First-principles data

We ran PBEsol+U on NaAgI6 [P-1, #2] and found that its volume is 41.0 Å³/atom. When pyrite-type SiN2 (under biaxial strain of +1.2% in the (001) plane) is calculated with GFN1-xTB (tight binding), the volume is 7.9 Å³/atom. We ran PET-OMAD-S (machine-learned potential) on Cu2ZnHfS4 [P-42m, #111] and found that its volume is 19.2 Å³/atom. We ran rev-vdW-DF2 on SnSeS [P-4m2] and found that its volume is 27.5 Å³/atom. We ran LDA on Sr3Zn [P4/mmm] and found that its volume is 34.6 Å³/atom. We ran r2SCAN on HfNiGe2 [Pmn21] (+1.5% biaxial strain in the (100) plane) and found that its volume is 16.3 Å³/atom. We ran HSE06 on TiNb3Ga4 [Pmm2] and found that its volume is 16.3 Å³/atom. We ran PBEsol on Au6ZnGa [Cmmm, #65] and found that its volume is 16.6 Å³/atom. We ran r2SCAN on Cr2VWN4 [P3m1, #156] and found that its volume is 10.5 Å³/atom. We ran r2SCAN on Nb2Co3Al [P4/mmm] (+4.5% biaxial strain in the (110) plane) and found that its volume is 13.4 Å³/atom. When K2PdHg2Cl8 [C2/m, #12] (under biaxial strain of +3% in the (100) plane) is calculated with HSE06, the volume is 30.9 Å³/atom. We ran PBEsol on Cu4ZnHgSn2Se4Te4 [Amm2, #38] and found that its volume is 26.0 Å³/atom. When IrPt4Ag3 [P3m1, #156] is calculated with PBEsol, the volume is 15.4 Å³/atom. We ran r2SCAN on MoWCoNi2Si4 [P1, #1] and found that its volume is 13.9 Å³/atom. We ran r2SCAN+D3(BJ) on In5Ga3Se8 [P3m1, #156] (under uniaxial strain of +2% in the [11-20] direction) and found that its volume is 27.9 Å³/atom. When Rb2PdHg2Cl8 [C2/m, #12] is calculated with WC (remark: doubtful: it relaxed to a cell whose proportions differ from the given one's by over 8%), the volume is 25.2 Å³/atom. In experiments on Rb2PdHg2Cl8 (C2/m), the volume is 27.85 Å³/atom (diffraction). When keatite (SiO2) is calculated with non-SCC DFTB (tight binding), the volume is 13.4 Å³/atom. In experiments on it, the volume is 13.22 Å³/atom (293 K, diffraction). When Pd2NiSi4 [C2/m, #12] (under uniaxial strain of -0.8% in the [100] direction) is calculated with PBEsol (remark: doubtful: it relaxed to a cell whose proportions differ from the given one's by over 8%), the volume is 14.6 Å³/atom. We ran PBEsol on Ba3Ge4 [Cmmm, #65] (under biaxial strain of -0.5% in the (001) plane) and found that its volume is 30.2 Å³/atom. In experiments on unstrained Ba3Ge4 (Cmmm), the volume is 31.12 Å³/atom (diffraction). We ran PBEsol on Pb2CdSnSe2S2 [Pm] (+0.8% biaxial strain in the (100) plane) and found that its volume is 25.1 Å³/atom. When B10N8AsP [C222, #21] is calculated with r2SCAN, the volume is 7.1 Å³/atom. When CrC [Fm-3m, #225] (under biaxial strain of -3% in the (001) plane) is calculated with PBEsol, the volume is 7.8 Å³/atom. When CoPtNi2Si4 [Pm, #6] is calculated with PBEsol, the volume is 12.5 Å³/atom. We ran rVV10 on Ti2ZrMoS8 [P2/m, #10] (under uniaxial strain of -0.75% in the [100] direction) and found that its volume is 20.0 Å³/atom. When Pd2Co3In2 [C2/m, #12] is calculated with MACE-MPA-0 (machine-learned potential), the volume is 15.0 Å³/atom. When TiPt2S3Se3 [P3m1] (+1.6% biaxial strain in the (0001) plane) is calculated with HSE06+D3, the volume is 20.9 Å³/atom. When FrAgCu2S2 [C2/c] (P-1 order) is calculated with PET-MAD-S 1.6 (machine-learned potential) (remark: doubtful: it relaxed to a cell whose proportions differ from the given one's by over 8%), the volume is 29.9 Å³/atom. We ran LDA on D022 VAl3 [I4/mmm, #139] and found that its volume is 14.1 Å³/atom. When MnPtSe3S [Pm, #6] (ferromagnetic alignment) is calculated with r2SCAN+rVV10, the volume is 20.8 Å³/atom. We ran r2SCAN+D3(BJ)-ATM on Pd4Cu3Sn2 [C2/m, #12] (under biaxial strain of -2% in the (100) plane) and found that its volume is 14.6 Å³/atom. When La2CdPtO6 [R-3] (+1.2% uniaxial strain along [1-100]) is calculated with r2SCAN, the volume is 13.8 Å³/atom. We ran r2SCANh on Lu2S2Te [P-3m1, #164] and found that its volume is 25.3 Å³/atom.